Computed values

## CaIr2SiGe (P4/nmm), (100) surface, 8.3 Å film
DFT (r2SCAN) results
density of states within about 0.2 eV of the Fermi energy: 0.383 states/eV per atom

## Ra₂YMoO₆(110) surface (Fm-3m, No. 225), 6.0 Å thick
DFT (r2SCAN) results
average distance from each atom to its closest neighbor: 2.104 angstrom
slab thickness d between the centres of the outermost atoms: 5.121 angstrom
shortest interatomic distance: 1.773 angstrom

## C₃NH₅Br (P-1, No. 2)
HSE06+D3 results
volume: 11 Å3/atom
observed: volume 10.66 Å³/atom (100 K, diffraction)

## In₂PSb (Pm, No. 6), neutral P-site vacancy (V_P) (site 2 of 3), pure-element reservoirs, 24-atom supercell
hybrid DFT (HSE06) results
remark: doubtful: it includes the strain energy of another functional's geometry
E_form: 2.7 eV

## TiNbCAs (P-6m2, No. 187), P-for-As substitution (P_As) (next to 6 Ti), 1 of 8 replaced
DFT (r2SCAN) results
energy of substitution: -0.4 eV

## Ti₃Au₃Zn₃AlGa₂ (P-1, No. 2)
DFT (r2SCAN) results
formation energy: -0.4 eV atom⁻¹

## LaY₂Fe₂Ni₇ (C2, No. 5)
DFT-PBEsol results
volume: 14 Å3/atom

## LiBi3O4At2 (Amm2), (110) surface, 4.0 Å film
DFT (r2SCAN) results
calculated lowest direct band-gap energy E_dir: 2.351 eV

## Ba₂TaO₄(001) surface (I4/mmm, No. 139), 13.3 Å thick
hybrid DFT (HSE06) results
remark: doubtful
work function Φ: 2.6 eV

## RbLiSiF₆ (P312, No. 149), neutral F-site vacancy (V_F), 27 atoms/cell
v2-sregTM results
total magnetization of the cell: 1.005 μ_B
largest local spin magnetic moment μ_spin: 0.208 μ_B

## VPt₃S₂Se₆ (Pm, No. 6), isolated sheet, 2 ML
rVV10 results
calculated band-gap energy: 0.0 eV

## HfTiAg₂ (Cmm2, No. 35)
PET-OMat-S (machine-learned potential) results
Hill shear modulus: 47.33 GPa
E_Hill: 124.2 GPa
polycrystalline Poisson's ratio ν (Hill average): 0.312
longitudinal sound velocity vl (polycrystalline): 4.173 km s⁻¹
vt (polycrystal): 2.180 km s⁻¹
Debye temperature ΘD from the average sound velocity: 274.9 K

## VW₂Cr₃(110) surface (P4/mmm, No. 123), 6.3 Å thick
DFT-PBEsol results
work function Φ: 5.0 eV

## WCo4Al (P-3m1)
PBEsol+DMFT results
maximum long-time d-shell magnetic moment in the paramagnetic phase: 0.541 μ_B
maximum instantaneous local moment of a d shell: 1.517 μ_B
m*/m_band: 1.591

## TiCo₂Al₂ (I4/mmm, No. 139), Sn-for-Al substitution (Sn_Al), 1 of 10 replaced
DFT-PBEsol results
energy of substitution: 0.8 eV

## FrZnBi (P-6m2), (11-20) surface, 9.4 Å film
DFT-PBEsol results
calculated lowest direct band-gap energy E_dir: 0.719 eV

## Rb₂Ag₂HfS₄ (C222, No. 21), Sr-for-Rb substitution (Sr_Rb), 1 of 8 replaced
hybrid DFT (HSE06) results
remark: doubtful: this method may have relaxed the cell to another structure than the given one
calculated widest gap in the density of states around EF: 2.447 eV

## CoPt₂Ni₉ (P4/mmm, No. 123), Mn-for-Pt substitution (Mn_Pt), 1 of 8 replaced
PET-OMat-S (machine-learned potential) results
energy of substitution: -0.1 eV

## MnFe₇(010) surface (Cmmm, No. 65), 3.9 Å thick
DFT (r2SCAN) results
remark: doubtful
work function Φ: 4.7 eV

## ZrS₃ (zirconium trisulfide) (P2₁/m, No. 11), Ag-for-Zr substitution (Ag_Zr), 1 of 8 replaced
PET-OMat-S+D3(BJ) (machine-learned potential) results
energy of substitution: 7.0 eV

## HfNiSi₂(100) surface (P4/nmm, No. 129), 11.0 Å thick
DFT (r2SCAN) results
work function Φ: 4.4 eV

## FeCu₂Co₂Pt₄ (Cm, No. 8)
DFT-PBEsol results
volume: 13 Å3/atom

## NaCl (table salt) (Immm, No. 71), S-for-Cl substitution (S_Cl), (110)-oriented, in-plane biaxial strain of +0.75%, 1 of 16 sites doped
DFT-PBEsol results
energy of substitution: 3.5 eV

## CaMg2Ir (Cmcm), (100) surface, 10.6 Å film
v2-sregTM results
work function Φ: 3.4 eV